Computed values

| Compound | Space group | Case | Functional | Remark | Result | observed |
|---|---|---|---|---|---|---|
| orthorhombic Na4Ag2SbBi | Amm2 | neutral Bi(Na) center (site 2 of 2), 32 atoms/cell | r2SCAN meta-GGA | - | calculated width of the largest electronic gap close to EF 0.420 eV; calculated energy gap between occupied and unoccupied states 0.420 eV | - |
| rhombohedral RbHS | R3m | (11-20) surface plane, 12.9 Å thick layer | PET-OMat-S (machine-learned potential) | - | specific surface energy 0.16 J/m2 | - |
| 24R-SiC | - | Zn(Si) center (site 1 of 8), x_Zn = 4.17% | r2SCAN meta-GGA | - | a-axis length 3.087 Å; lattice parameter c 60.68 Å; average nearest-neighbor distance at the 4-coordinate dopant site 2.049 Å; ΔV_atom/V_atom 0.929 % | - |
| YAP (YAlO3) | - | Ge(Al) center, 1 out of 8 | r2SCAN meta-GGA | - | total spin magnetic moment of the cell 1 μB; maximum site-projected spin moment 0.308 μB | - |
| CaMgYZn | F-43m | Cu substituting for Zn, 1 in 8 | AM05 | - | density of states within about 0.4 eV of the Fermi energy 0.762 states/eV per atom | - |
| orthorhombic TaPd2 | Immm | (010) surface plane, 5.8 Å thick layer | DFT (PBEsol) | - | calculated bandgap 0.00 eV | - |
| MgNi2In | - | (10-10) slab, film thickness ~11 Å, plane indexed on the ordered lattice | HSE06 hybrid DFT | - | work function Φ 4.36 eV | - |
| tetragonal Mn4N3 | I4/mmm | Sn(Mn) center (5-fold site), 1 out of 20 | PET-OMat-S (machine-learned potential) | - | substitution energy E_sub 3.47 eV | - |
| FeCo3B4 | Pm | Cu substituting for Co (site 3 of 3), 16.7% Cu | PBEsol+DMFT | - | maximum long-time d-shell magnetic moment in the paramagnetic phase 0.460 μB; maximum short-time (τ = 0) d-shell moment 1.760 μB | - |
| PuRuB4 | Cmmm | Hf substituting for Pu, 1 in 4 | r2SCAN meta-GGA | not the ground state | density of states within about 0.4 eV of the Fermi energy 0.345 states/eV per atom; DOS spin polarization near EF 33.31 %; total spin magnetic moment of the cell 13.92 μB; maximum site-projected spin moment 4.241 μB | - |
| cubic MoAl | Fd-3m | (110) surface plane, 4.4 Å thick layer | DFT (PBEsol) | - | specific surface energy 2.29 J/m2 | - |
| monoclinic La2Pd3PtAgGa3 | Cm | - | DFT (PBEsol) | - | density of states within about 0.4 eV of the Fermi energy 0.583 states/eV per atom; excess enthalpy over a mechanical mixture of P-4m2 La2Pd4AgGa3 and P-4m2 La2Pt4AgGa3 -2.122 meV/atom | - |
| trigonal Ti3SiO8 | P3m1 | - | DFT (PBEsol) | - | electron effective mass m* 1.26 m_0 | - |
| cubic Pt7Cu | Fm-3m | - | DFT (PBEsol) | - | a-axis length 7.762 Å | a = 7.789 Å (diffraction) |
| hexagonal BaMgCu2 | P6_3/mmc | (10-10) surface plane, 7.8 Å thick layer | r2SCAN meta-GGA | - | specific surface energy 0.92 J/m2 | - |
| alpha-FeSi2 | - | (101) surface plane, 11.9 Å thick layer | SG4 | - | work function Φ 4.52 eV | FeSi2 (Cmce): work function = 4.7 eV (film, ultraviolet photoelectron spectroscopy) |